Simulation summary

[optB86b-vdW] In4Te2SeS (P3m1): mean atomic volume = 32 Å³/atom
[SevenNet-l3i5 (machine-learned potential)] AuPtCd2Pb2 (F222): mean atomic volume = 24 Å³/atom
[rev-vdW-DF2] orthorhombic silicon(IV) selenide (remark: without LO-TO splitting): ω_max(Γ) = 484 cm-1; vs expt.: highest zone-centre phonon 515 cm⁻¹ (bulk chain structure of edge-sharing tetrahedra, Raman)
[WC] ordered Ta0.5Nb0.5N (P-6m2), +2.4% biaxial strain in the (10-10) plane: near-Fermi-level density of states (DOS, window half-width ≈ 0.2 eV) = 0.185 states/eV per atom, average vF = 4.172 10⁵ m/s
[PET-OMAD-S (machine-learned potential)] CuAu-ordered GaP0.5As0.5: ΔEf = -0.4 eV atom⁻¹
[PET-MAD-S 1.6 (machine-learned potential)] BaSrGa8 (C2/m), -2% uniaxial strain along [100]: mean atomic volume = 21 Å³/atom
[GGA-PBEsol] MgCdSn2O6 (R3), +1.5% uniaxial strain along [0001]: calculated energy band gap = 1.7 eV
[rigid-ion Morse (force field)] GeSi3O8 (C2/m), -1.5% biaxial strain in the (100) plane: mean atomic volume = 8 Å³/atom
[GGA-PBEsol] NbTaK2O6 (Fm-3m) (remark: without LO-TO splitting): ω_max(Γ) = 899 cm-1
[GGA-PBEsol] Ni2FeMn (Imm2): a-axis length = 3.486 angstrom, lattice constant b = 3.487 angstrom, lattice parameter c = 6.994 angstrom, calculated density = 8.912 g cm⁻³, mean NN distance = 2.450 angstrom, shortest Mn nearest-neighbour distance = 2.443 angstrom
[PBE0@PBE] ordered In0.5Ga0.5S (P63mc), +1.5% biaxial strain in the (0001) plane: calculated energy band gap = 2.2 eV
[revPBE] FeNiO2 (C2/m), +2% biaxial strain in the (100) plane: maximum local spin moment = 3.536 μB, E_strained − E_unstrained = 4.998 meV/atom, ⟨σ∥⟩ (tension positive) = 3.176 GPa